Calculated properties

tristrontium aluminate (Sr3Al2O6) in #148 was studied in r²SCAN, where its calculated direct band gap equals 4.00 eV. Experimentally, Sr3Al2O6 (Pa-3) has a band gap of 6.3 eV.
CaGd2Te4 in #10 was studied in HSE06, where its calculated direct band gap equals 1.22 eV.
Pr2TeO6 in #19 was studied in HSE06 (remark: 4f levels left out), where its calculated direct band gap equals 5.07 eV and its calculated energy gap including spin-orbit interaction equals 5.01 eV. In the lab, it shows a band gap of 3.7 eV (powder, diffuse reflectance).
ABBF (NH4Be2(BO3)F2) in #146 was studied in HSE06, where its calculated direct band gap equals 8.09 eV. Measurements on NH4Be2(BO3)F2 (R32) find an optical gap of 8.12 eV (UV absorption edge).
Within HSE06, Li2GeO3 in Cmc21 is found to have a calculated direct band gap of 5.75 eV. In the lab, it shows an optical gap of 6.0 eV.
Within HSE06, Al2SnO5 in Cmcm is found to have a calculated direct band gap of 5.22 eV.
Within HSE06, CuMg2AlSe4 in #82 is found to have a calculated direct band gap of 2.75 eV and a calculated energy gap including spin-orbit interaction of 2.67 eV.
Ba3GeO5 in #140 was studied in r²SCAN, where its calculated direct band gap equals 3.64 eV.
Within HSEsol, Dy3Al5O12 garnet (remark: 4f levels left out) is found to have a calculated direct band gap of 6.15 eV and a calculated energy gap including spin-orbit interaction of 6.12 eV.
Ra2Ca2Bi2S in #139 was studied in HSE06, where its calculated direct band gap equals 1.00 eV and its calculated energy gap including spin-orbit interaction equals 0.39 eV.
Within HSE06, NbO(AsO4) in #85 is found to have a calculated direct band gap of 5.07 eV and a calculated energy gap including spin-orbit interaction of 4.84 eV.
PrAsO3 in #11 was studied in HSE06 (remark: 4f levels left out), where its calculated direct band gap equals 3.93 eV and its calculated energy gap including spin-orbit interaction equals 3.93 eV.